* orthorhombic Al₂InAsSb₂ (#44), silicon at the aluminum position, 1 out of 18: AM05 computed largest eigenvalue gap in the neighborhood of the Fermi level 0.437 eV, computed occupied-unoccupied gap 0.000 eV
* K2P3 (Fddd): GW (G0W0@r²SCAN) computed largest eigenvalue gap in the neighborhood of the Fermi level 2.332 eV, computed occupied-unoccupied gap 2.332 eV
* orthorhombic ordered Ga₀.₃₇₅Al₀.₆₂₅As (#25): DD-r²SCANH computed largest eigenvalue gap in the neighborhood of the Fermi level 2.251 eV, computed occupied-unoccupied gap 2.251 eV
* t-HfO₂, cobalt at the hafnium position, 6.25% Co doping: HISS computed largest eigenvalue gap in the neighborhood of the Fermi level 3.368 eV, computed occupied-unoccupied gap 3.368 eV, total spin magnetic moment of the cell 5 μ_B, highest spin magnetic moment among all atomic sites 3.343 μ_B; vs experiment: undoped HfO2 (amorphous): band gap = 5.7 eV (electron energy loss spectroscopy)
* monoclinic Cd₂MgS₂Se (#8), neutral sulfur vacancy defect (site 1 of 4), supercell of 36 atoms: DSH computed largest eigenvalue gap in the neighborhood of the Fermi level 2.941 eV, computed occupied-unoccupied gap 2.941 eV
* hexagonal GaYO₃ (#185), hafnium at the gallium position, 1 out of 6: r²SCAN+D3(BJ)-ATM computed largest eigenvalue gap in the neighborhood of the Fermi level 3.551 eV, computed occupied-unoccupied gap 0.000 eV
* orthorhombic AlGdO₃: r²SCAN0 computed largest eigenvalue gap in the neighborhood of the Fermi level 7.628 eV, computed occupied-unoccupied gap 7.628 eV, highest spin magnetic moment among all atomic sites 6.960 μ_B; vs experiment: optical gap = 7.08 eV (host exciton energy), ordered moment = 6.1 μB (for Gd, below 0.83 of the Néel temperature, neutron diffraction)
* monoclinic ordered ZnS₀.₅Te₀.₅ (#8): B3LYP computed largest eigenvalue gap in the neighborhood of the Fermi level 1.484 eV, computed occupied-unoccupied gap 1.484 eV; vs experiment: ZnS0.5Te0.5 (alloy): band gap = 2.36 eV
* tetragonal Cs₂TeI₄ (#139): HSE06 hybrid DFT computed largest eigenvalue gap in the neighborhood of the Fermi level 2.425 eV, computed occupied-unoccupied gap 2.425 eV
* trigonal Al₄In₂P₅Sb (#156), neutral phosphorus-on-indium antisite (next to 4 P), supercell of 36 atoms: HSE06 hybrid DFT computed largest eigenvalue gap in the neighborhood of the Fermi level 0.465 eV, computed occupied-unoccupied gap 0.465 eV
* red lead (Pb₃O₄), antimony at the lead position (6-fold site), 1 out of 12: HSE06 hybrid DFT computed largest eigenvalue gap in the neighborhood of the Fermi level 1.289 eV, computed occupied-unoccupied gap 0.000 eV; vs experiment: undoped Pb3O4 (P42/mbc): band gap = 2.1 eV (diffuse reflectance spectroscopy)
* monoclinic Cd₃PbS₄ (#6): DFT (PBEsol) computed largest eigenvalue gap in the neighborhood of the Fermi level 0.898 eV, computed occupied-unoccupied gap 0.898 eV
* monoclinic ordered Mg₀.₃₇₅Cd₀.₂₅Zn₀.₃₇₅O (#8), sulfur at the oxygen position (site 4 of 8), 1 out of 16: M05-2X computed largest eigenvalue gap in the neighborhood of the Fermi level 5.225 eV, computed occupied-unoccupied gap 5.225 eV
* MgPSe₃, tellurium at the selenium position in a sheet, 1 out of 24: HSE06 hybrid DFT computed largest eigenvalue gap in the neighborhood of the Fermi level 2.915 eV, computed occupied-unoccupied gap 2.915 eV
* tetragonal Zn₃MnTe₄ (#111), antimony at the tellurium position, 1 out of 16: DFT (PBEsol) (remark: doubtful: the moment doesn't fit the electron count, so bands are partly filled on this k-mesh) computed largest eigenvalue gap in the neighborhood of the Fermi level 0.375 eV, computed occupied-unoccupied gap 0.000 eV
* trigonal VBr₂ (#164), neutral bromine self-interstitial, supercell of 27 atoms: HSE06+D3(BJ) (remark: not the ground state) computed largest eigenvalue gap in the neighborhood of the Fermi level 1.987 eV, computed occupied-unoccupied gap 1.331 eV, total spin magnetic moment of the cell 26 μ_B, highest spin magnetic moment among all atomic sites 2.728 μ_B
* orthorhombic Rb₄Au₂SbBi (#38), neutral antimony-on-bismuth antisite, supercell of 32 atoms: HSE06 hybrid DFT computed largest eigenvalue gap in the neighborhood of the Fermi level 1.641 eV, computed occupied-unoccupied gap 1.641 eV
* tetragonal ordered Sc₀.₆₂₅Al₀.₃₇₅N (#81), neutral scandium vacancy defect (site 2 of 4), supercell of 32 atoms: HSE06 hybrid DFT (remark: doubtful: the cell, or its vacuum, may be too small for this result) computed largest eigenvalue gap in the neighborhood of the Fermi level 1.460 eV, computed occupied-unoccupied gap 0.000 eV
* orthorhombic Zn₇SSe₆ (#44): HSE06 hybrid DFT computed largest eigenvalue gap in the neighborhood of the Fermi level 2.484 eV, computed occupied-unoccupied gap 2.484 eV
* trigonal ordered W₀.₇₅Mo₀.₂₅Se₀.₂₅Te₁.₇₅ (#156), bismuth at the tellurium position (site 3 of 7), 1 out of 21: HSE06 hybrid DFT computed largest eigenvalue gap in the neighborhood of the Fermi level 0.533 eV, computed occupied-unoccupied gap 0.000 eV, highest spin magnetic moment among all atomic sites 0.123 μ_B
* tetragonal ordered CdS₀.₇₅Se₀.₂₅ (#115): evGW0@r²SCAN computed largest eigenvalue gap in the neighborhood of the Fermi level 1.683 eV, computed occupied-unoccupied gap 1.683 eV
* cubic PtN₂ (#205), tin at the platinum position, 1 out of 8: HSE06 hybrid DFT computed largest eigenvalue gap in the neighborhood of the Fermi level 2.134 eV, computed occupied-unoccupied gap 2.134 eV
* X2 phase Y₂SiO₅, strontium at the yttrium position (6-fold site), 1 out of 8: HSE06 hybrid DFT computed largest eigenvalue gap in the neighborhood of the Fermi level 3.940 eV, computed occupied-unoccupied gap 2.572 eV, total spin magnetic moment of the cell 1 μ_B, highest spin magnetic moment among all atomic sites 0.494 μ_B; vs experiment: undoped Y2SiO5 (C2/c): optical gap = 6.69 eV (8 K)
* trigonal ordered Mg₀.₃₇₅Zn₀.₆₂₅S₀.₈₇₅Se₀.₁₂₅ (#156), aluminum at the zinc position (site 5 of 5), 1 out of 15: HSE06 hybrid DFT computed largest eigenvalue gap in the neighborhood of the Fermi level 2.478 eV, computed occupied-unoccupied gap 0.000 eV
* tetragonal Al₂MgGeN₄ (#121), neutral aluminum-on-magnesium antisite, supercell of 40 atoms: HSE06 hybrid DFT computed largest eigenvalue gap in the neighborhood of the Fermi level 4.523 eV, computed occupied-unoccupied gap 0.000 eV
* trigonal Mo₂ZrO₈ (#164), arsenic at the molybdenum position, 25% As doping: DFT-LDA computed largest eigenvalue gap in the neighborhood of the Fermi level 2.765 eV, computed occupied-unoccupied gap 0.000 eV
* monoclinic ordered LiSn₀.₅Ge₀.₅S₂ (#8), gallium at the germanium position, 1 out of 4: DFT-LDA computed largest eigenvalue gap in the neighborhood of the Fermi level 1.652 eV, computed occupied-unoccupied gap 0.000 eV
* monoclinic BiMnSe₂I (#12), antimony at the bismuth position, 1 out of 6: TPSSh (remark: not the ground state) computed largest eigenvalue gap in the neighborhood of the Fermi level 1.737 eV, computed occupied-unoccupied gap 1.737 eV, total spin magnetic moment of the cell 30 μ_B, highest spin magnetic moment among all atomic sites 4.513 μ_B
* Ca3SnSe4 (Cmmm), neutral Ca interstitial, 32-atom cell: DFT (PBEsol) computed largest eigenvalue gap in the neighborhood of the Fermi level 0.483 eV, computed occupied-unoccupied gap 0.483 eV
* orthorhombic Au₄FBr₃ (#35), mercury at the gold position (next to 2 Br), 1 out of 16: HSE06+D3(BJ) computed largest eigenvalue gap in the neighborhood of the Fermi level 1.232 eV, computed occupied-unoccupied gap 0.000 eV
* hexagonal perovskite NiBaO₃: PBEsol+U computed largest eigenvalue gap in the neighborhood of the Fermi level 1.519 eV, computed occupied-unoccupied gap 1.519 eV
* Sr2CuO2Cl (R-3m), S substituting for Cl, 1 in 4: DD-r²SCANH (remark: doubtful: the run may have ended in a false, metastable or unconverged electronic or spin state) computed largest eigenvalue gap in the neighborhood of the Fermi level 3.644 eV, computed occupied-unoccupied gap 0.000 eV, highest spin magnetic moment among all atomic sites 0.366 μ_B